Simulation summary

Formula, Symmetry, Case, Functional, Remark, Result, experiment
MgCu2-type BaPt2, -, -, DFT (PBEsol), -, computed band gap 0.00 eV, -
AlIn2N3, "P-3m1, no. 164", +2.4% axial strain in the [0001] direction, PBEsol on HSE06 bands+SOC, -, "electron mobility averaged over all directions at 300 K 1373 cm² V⁻¹ s⁻¹; μ_n (∥ stress, 300 K) 1496 cm² V⁻¹ s⁻¹; mean electron mobility transverse to the applied stress at 300 K 1311 cm² V⁻¹ s⁻¹; hole mobility at 300 K averaged over x, y and z 24.44 cm² V⁻¹ s⁻¹; 300 K mobility of holes in the loading direction 15.03 cm² V⁻¹ s⁻¹; average μ_h normal to the stress axis at 300 K 29.15 cm² V⁻¹ s⁻¹", -
wurtzite zinc sulfide, "P6_3mc, no. 186", -, PBEsol on HSE06 bands+SOC, -, "hole mobility perpendicular to the c axis at 300 K 45.74 cm² V⁻¹ s⁻¹; μ_h (∥ c, 300 K) 30.72 cm² V⁻¹ s⁻¹; mean in-plane hole mobility at 300 K (plane of strain) 38.23 cm² V⁻¹ s⁻¹; μ_h,⊥ (⊥ to strained plane, T = 300 K) 45.74 cm² V⁻¹ s⁻¹", "ZnS (phase not stated): hole mobility 10 cm²/(V s) (300 K, high-purity), hole mobility 10 cm²/(V s) (300 K, high purity)"
CuAu-type IrNb, -, -, PET-OMAD-S (machine-learned potential), without LO-TO splitting, top zone-centre optical mode 207 cm^-1, -
GaCuS2, P3m1, -, LAK, -, electron effective mass 0.27 m₀, GaCuS2 (I-42d): electron mass 0.13 m_e (phase-shift-difference)
face-centered cubic aluminum, -, "+1.6% (111) biaxial strain, out-of-plane dimension fixed", DFT (PBEsol), -, "near-Fermi-level density of states (DOS, window half-width ≈ 0.2 eV) 0.399 states/eV per atom; ⟨v_F⟩ 14.97 10⁵ m/s; isotropically averaged Drude plasma energy 12.51 eV; intraband plasma energy for polarisation parallel to the basal plane 12.57 eV; c-axis Drude plasma frequency 12.38 eV; orientationally averaged ρλ figure of merit 4.966 10⁻¹⁶ Ω m²", "unstrained Al (Fm-3m): plasma energy 15.3 eV (Drude fit to optical data), plasma energy 12.5 eV (298 K, intraband Drude strength, optical), product of resistivity and mean free path 7.6 10⁻¹⁶ Ω m² (single crystal, by Fuchs' model, residual resistivity against thickness); unstrained Al (fcc, Fm-3m): plasma energy 14.75 eV (optical)"
antiperovskite NSbSr3, "Pm-3m, no. 221", +0.8% biaxial strain parallel to (111), DFT (PBEsol), -, computed minimum direct energy gap 0.186 eV, "unstrained NSbSr3 (Pm-3m): band gap 1.15 eV (powder, diffuse reflectance)"
Al3As2P, "I-4m2, no. 119", -, DFT (PBE), -, hole eff. mass (directional harmonic avg.) 0.275 m₀, -
Al2AsSb, "P-4m2, no. 115", "+2% (001) biaxial strain, out-of-plane dimension fixed", PET-OMat-S (machine-learned potential), -, lowest ω_opt(Γ) (< 0 if imaginary) 82.08 cm^-1, -
CuAl2-type NiTa2, -, cell parameters taken from Ta2Si, DFT (PBEsol), -, "near-Fermi-level density of states (DOS, window half-width ≈ 0.2 eV) 1.103 states/eV per atom; isotropically averaged Drude plasma energy 3.676 eV; intraband plasma energy for polarisation parallel to the basal plane 3.584 eV; c-axis Drude plasma frequency 3.854 eV; orientationally averaged ρλ figure of merit 11.20 10⁻¹⁶ Ω m²; bulk resistivity × MFP, basal plane 11.69 10⁻¹⁶ Ω m²", -
BaO4Sr3, "Pm-3m, no. 221", -, DFT (LDA), -, atomic volume 17.4 Å^3/atom, -
rock-salt zirconium nitride, -, -, DFT (r2SCAN), -, electrical resistivity at 300 K 14.7 μΩ·cm, resistivity 21 μΩ cm (fcc)
alpha-magnesium antimonide, -, -2% axial strain in the [11-20] direction, DFT (PBEsol), without LO-TO splitting, top zone-centre optical mode 248 cm^-1, -
B2 MgTl, -, -, DFT (PBE), -, "near-Fermi-level density of states (DOS, window half-width ≈ 0.2 eV) 0.406 states/eV per atom; ⟨v_F⟩ 12.38 10⁵ m/s", -
BN, F-43m, -, DFT (PBEsol), -, electron effective mass 0.38 m₀, -
cristobalite-type BPO4, I-4, +2% biaxial strain in the (100) plane, DFT (PBEsol), -, electron effective mass 0.58 m₀, -
CNNbZr, "P3m1, no. 156", -, DFT (PBEsol), -, electrical resistivity at 300 K 20.5 μΩ·cm, -
O4TaV, "I-4m2, no. 119", -, DFT (PBE), doubtful: it includes the strain energy of another functional's geometry, formation energy from the elements -2.56 eV per atom, -
Al2GaP3, "I-4m2, no. 119", -, DFT (LDA), -, computed minimum direct energy gap 1.705 eV, -
AlInO3, "R3m, no. 160", -2.4% biaxial strain parallel to (0001), DFT (PBEsol), -, ε_zz (z normal to the (0001) plane) 1.919 %, -
fluorite-type PtSn2, "Fm-3m, no. 225", -, DFT (PBEsol), -, electron-phonon coupling constant λ 0.337; electron mean free path at 300 K 13.69 nm, -
body-centered cubic niobium, -, -, DFT (r2SCAN), -, "near-Fermi-level density of states (DOS, window half-width ≈ 0.2 eV) 1.448 states/eV per atom; ⟨v_F⟩ 5.856 10⁵ m/s; isotropically averaged Drude plasma energy 9.285 eV; orientationally averaged ρλ figure of merit 3.958 10⁻¹⁶ Ω m²", "plasma energy 7.21 eV (from infrared Drude fit, optical), product of resistivity and mean free path 3.7 10⁻¹⁶ Ω m² (the empirical constant of Goodman and Kuhn)"
CCdTi3, "Pm-3m, no. 221", -, DFT (LDA), -, atomic volume 14.4 Å^3/atom, -
wurtzite magnesium oxide, -, -, DFT (PBEsol), doubtful, average linear thermal expansion coefficient at 300 K 4.056 ×10⁻⁶ K⁻¹, MgO (Fm-3m): linear thermal expansion coefficient 13.5 10⁻⁶/K (mean value)